- NaLi2LaSb2 in P-3m1, no. 164: PBEsol (remark: doubtful) static relative permittivity 26.3
- HfCuSn in P4/nmm: PBEsol elastic stiffness constant C33 169.9 GPa, elastic stiffness constant C44 36.78 GPa, free-carrier plasma energy averaged over all directions 4.379 eV, free-carrier plasma energy in the ab plane 4.504 eV, ω_p ∥ c 4.118 eV, directionally averaged resistivity–mean free path product 15.53 10⁻¹⁶ Ω m²
- Pd2Cd5Au in Cmmm: PET-OMat-S (machine-learned potential) (remark: doubtful: it relaxed to a cell whose proportions differ from the given one's by over 8%) ΔH_f -0.24 eV per atom
- CaNiS2 in Cmcm: PBEsol density of states within about 0.2 eV of the Fermi energy 0.467 states/eV per atom
- wurtz-stannite AgCd2GaS4: SG4 volume 22.9 Å³ per atom [expt.: volume 23.30 Å³/atom (293 K, diffraction)]
- MgTaRu2 in Fm-3m: r2SCAN (remark: without LO-TO splitting) highest Γ-point phonon frequency 333 cm-1
- TiPtSe4 in P-3m1: LDA volume 20.0 Å³ per atom
- SrBi2SnO6 in R3, no. 146: PBEsol static relative permittivity 36.9
- AgCuGa2O4 in P-6m2, no. 187, -3.6% biaxial strain in the (0001) plane: PBEsol energy relative to the unstrained structure 29.90 meV atom⁻¹, average in-plane stress (tensile positive) -12.52 GPa
- MnCoNi10 in C2/m, no. 12: HSE06 volume 11.3 Å³ per atom
- EuMg2Au in Cmcm, no. 63: r2SCAN (remark: without LO-TO splitting) highest Γ-point phonon frequency 240 cm-1
- LiCd2InTeSe3 in Cm, no. 8: r2SCAN ΔH_f -0.84 eV per atom
- Cd2Zn3S5 in R3m, no. 160: r2SCAN (remark: without LO-TO splitting) highest Γ-point phonon frequency 341 cm-1
- CaAl3 in Fm-3m, no. 225: PET-OMAD-S (machine-learned potential) (remark: without LO-TO splitting) highest Γ-point phonon frequency 280 cm-1
- Ca4TaNbN6 in C2, no. 5: r²SCAN+D3(BJ)-ATM+SOC volume 12.8 Å³ per atom
- TaRuPtNi in Pmmm, no. 47: r2SCAN λ_ep 0.301, electronic MFP λ_e (T = 300 K) 7.104 nm
- Hf2Ru in P4/mmm: GAM volume 18.9 Å³ per atom
- CsPbTlCl6 in P312, no. 149, +1% biaxial strain in the (11-20) plane: r²SCAN+SOC energy relative to the unstrained structure 0.190 meV atom⁻¹, average in-plane stress (tensile positive) 0.083 GPa
- Nb3Sn2S5Se5 in P3m1, no. 156: r²SCAN+D3(BJ) computed band-gap energy 0.00 eV
- Al6P4AsSb in P3m1, no. 156: PBEsol (remark: doubtful) lattice thermal conductivity parallel to c (300 K) 7.515 W/m-K
- Zr2Ti2PbP in I4mm, no. 107: HSE06 volume 18.8 Å³ per atom
- MgPbHg2S4 in I-42m, no. 121: WC (remark: doubtful: it includes the strain energy of another functional's geometry) ΔH_f -0.50 eV per atom
- Ti4GaO2S in P-6m2, no. 187: LDA volume 11.8 Å³ per atom
- Rb2Sb2STe2Se in P1: r²SCAN+D3(BJ) (remark: doubtful: it includes the strain energy of another functional's geometry) mixing enthalpy with respect to P1 Rb2Sb2SSe3 and P1 Rb2Sb2STe3 13.91 meV atom⁻¹